Task: estimate the SevenNet-l3i5 (machine-learned potential) result for Eu₂PtAu in Fm3̄m, no. 225.
Answer: volume per atom 25 A^3/atom

Q: What does PBEsol give for MgCd2Zn3O6 in Cm (+1.2% biaxial strain in the (100) plane)?
A: The hole effective mass (harmonic mean over directions) is 0.387 m₀, the strain energy per atom is 1.459 meV/atom and the average in-plane stress (tensile positive) is 1.578 GPa.

Q: What does PBE give for a 2D sheet of Mo₂ReS₅Se (remark: doubtful)?
A: The WF is 4.5 eV.

Task: estimate the PBE result for Na₂MnCl₄ in Pbam, no. 55 (+3% [001] uniaxial strain) (remark: doubtful).
Answer: conduction-band effective mass 3.05 m₀

Q: What does PBE+D3(BJ) give for YNbAs₂Cl₂ in P6̄m2, no. 187?
A: The E_form is -0.6 eV/atom.

Task: estimate the r2SCAN+rVV10 result for AuOH in Fddd, no. 70.
Answer: volume per atom 11 A^3/atom

Task: estimate the r²SCAN result for forsterite (Mg2SiO4) in Pnma (-0.8% uniaxial strain along [100]).
Answer: volume per atom 10 A^3/atom
When unstrained Mg2SiO4 (Pnma) is measured, the volume is 10.34 Å³/atom (diffraction).

Q: What does PBEsol give for Pb₂ZrTiS₆ in Amm2, no. 38?
A: The E_form is -1.0 eV/atom.

Task: estimate the PET-MAD-S 1.6 (machine-learned potential) result for AgAl in P6̄m2, no. 187 (ε_biax = +0.8% in the (0001) plane).
Answer: lowest zone-centre optic mode frequency (negative when imaginary) 120.7 1/cm

Q: What does PET-OMat-S (machine-learned potential) give for ordered Al₀.₇₅Ga₀.₂₅P in P4̄3m, no. 215 (ε_biax = -0.8% in the (111) plane)?
A: The volume per atom is 21 A^3/atom.

Q: What does AM05 give for CaCdPb in P6̄2m, no. 189 (remark: doubtful: it includes the strain energy of another functional's geometry)?
A: The E_form is -0.4 eV/atom.

Q: What does SevenNet-l3i5 (machine-learned potential) give for HgGeF₆ in P4/mmm, no. 123 (remark: doubtful: it includes the strain energy of another functional's geometry)?
A: The E_form is -1.8 eV/atom.